Calculated properties

Calculations on GaZn₂LiS₄ (space group I4̄2m, #121) with HSE yield a calculated Eg (direct) of 3.739 eV.
With optB86b-vdW, we obtain for InCo₂Hf (space group Fm3̄m, #225) a min. optical phonon freq. at Γ (imag. as negative) of 166.4 cm^-1.
With GGA-PBEsol, we obtain for Ba2Ca2Au4AsP3 (space group Cm) an enthalpy of formation of -0.9 eV/atom.
Calculations on Zr₄CN (space group Cmmm, #65) (+2% biaxial (010) strain at constant perpendicular cell length) with HSEsol yield a min. optical phonon freq. at Γ (imag. as negative) of 79.92 cm^-1.
With GGA-PBEsol, we obtain for GaAl₂Rh₃Ir₃Sc₃ (space group Imm2, #44) a bulk modulus B0 of 197 GPa.
Calculations on HgZn₂LaSi (space group I4mm, #107) with GGA-PBEsol yield a mean atomic volume of 20 Å³/atom.
With optB88-vdW, we obtain for trirutile Ta₂NiO₆ a largest local spin magnetic moment μ_spin of 1.556 μB. Measurements on it find an ordered moment of 1.6 μB (for Ni, 1.5 K, neutron powder diffraction).
With vdW-DF3-opt1, we obtain for W₂Cr (space group C2/m, #12) a calculated Eg of 0.0 eV.
Calculations on BiGa (space group P4/nmm, #129) with GGA-PBEsol yield a crystal density of 9.022 g/cm^3, an avg. NN distance rNN of 2.952 Å, a cell length a of 4.669 Å, a c lattice constant of 4.705 Å and an average Ga-site bond length (12 nearest neighbors) of 3.325 Å.
Calculations on NiZnNbMg (space group F4̄3m, #216) with r²SCAN yield a density of states within about 0.2 eV of the Fermi energy of 0.582 states/eV per atom, an average band velocity magnitude at EF of 3.390 10⁵ m/s, a direction-averaged Drude plasma frequency of 3.969 eV and a (ρλ)_avg over directions of 12.12 10⁻¹⁶ Ω m².
With r²SCAN+rVV10, we obtain for scheelite-type MoSrO₄ (+4.5% biaxial (100) strain at constant perpendicular cell length) an E_strained − E_unstrained of 27.55 meV atom⁻¹ and an average in-plane stress (tensile positive) of 6.108 GPa.
Calculations on BiZn₃Ca₃Sb₂H₃ (space group R3, #146) with r²SCAN+SOC yield an enthalpy of formation of -0.6 eV/atom.
Calculations on V₃TiC₂N₂ (space group I4/mmm, #139) with HSE12s yield a density of states within about 0.2 eV of the Fermi energy of 0.496 states/eV per atom.
With optPBE-vdW, we obtain for CsRbBr2F2 (space group I4mm) a min. optical phonon freq. at Γ (imag. as negative) of 34.95 cm^-1.
With MN12-SX, we obtain for Ir3Li (space group P4/mmm) an average band velocity magnitude at EF of 6.243 10⁵ m/s.
Calculations on ordered LiIn₀.₅Al₀.₅Se₂ (space group I4̄, #82) with vdW-DF3-opt2 yield a mean atomic volume of 25 Å³/atom.
Calculations on Al3B2P4Sb (space group R3m) with N12 yield a mean atomic volume of 17 Å³/atom.
With GGA-PBEsol, we obtain for HfTi2SnC4 (space group P3m1) a calculated Eg of 0.6 eV.
Calculations on CS₂ (space group Pa3̄, #205) with r²SCAN+D3(BJ) (remark: without LO-TO splitting) yield an ω_max(Γ) of 1563 cm^-1. When CS2 (Cmce) is measured, the highest zone-centre phonon is 1530 cm⁻¹ (ATR infrared).
Calculations on Al2O3 (space group P63/mmc) with LDA yield a calculated Eg (direct) of 4.375 eV. Measurements on Al2O3 (hR10, R-3c) find a band gap of 8.7 eV (ceramic, >99% purity).
With HSEsol, we obtain for ZnPd₂V (space group Cmmm, #65) a calculated Eg of 0.0 eV.
Calculations on ordered Ga₀.₆Al₀.₄P (space group I4̄m2, #119) with PET-OMat-S (machine-learned potential) yield a mean atomic volume of 21 Å³/atom.
With MACE-MPA-0 (machine-learned potential), we obtain for ScZrSi4 (space group F-43m) (remark: without LO-TO splitting) an ω_max(Γ) of 258 cm^-1.
With MS2, we obtain for BaCdGa2Al (space group I-4m2) a density of states within about 0.2 eV of the Fermi energy of 0.294 states/eV per atom.
Calculations on Au2SnSSe2 (space group Cmc21) with r²SCAN yield a min. optical phonon freq. at Γ (imag. as negative) of 27.15 cm^-1.
Calculations on AuPdCa₂ (space group Fm3̄m, #225) (-1% equibiaxial strain in (110)) with HSE yield a mean atomic volume of 23 Å³/atom.
With r²SCAN, we obtain for ordered InSe₀.₅S₀.₅ (space group R3m, #160) (same cell size and shape as Y₂SeS) (remark: without LO-TO splitting) an ω_max(Γ) of 207 cm^-1.
Calculations on NiCoZrHf (space group Amm2, #38) (-2% equibiaxial strain in (001)) with PET-OMat-S (machine-learned potential) yield a min. optical phonon freq. at Γ (imag. as negative) of 106.8 cm^-1.
With rVV10, we obtain for CoS (space group P4/nmm, #129) a mean atomic volume of 16 Å³/atom. Experiment gives CoS (P63/mmc) a volume of 12.66 Å³/atom (diffraction).
With MACE-MPA-0 (machine-learned potential), we obtain for Na2ScO6Br (space group R-3) a C44 of 48.36 GPa, a νH of 0.298, an aggregate compressional wave velocity VP of 6.706 km s⁻¹, a polycrystalline transverse sound velocity of 3.597 km s⁻¹ and a Debye temperature derived from elastic moduli of 528.2 K.
With rVV10, we obtain for PbO (space group Pnma, #62) (pressurized to 2 GPa) a mean atomic volume of 18 Å³/atom. Experimentally, PbO (P4/nmm) at ambient pressure has a volume of 19.65 Å³/atom (30 K, diffraction).
With r²SCAN+D3(BJ), we obtain for AuPSe₂ (space group P1, #1) a mean atomic volume of 24 Å³/atom.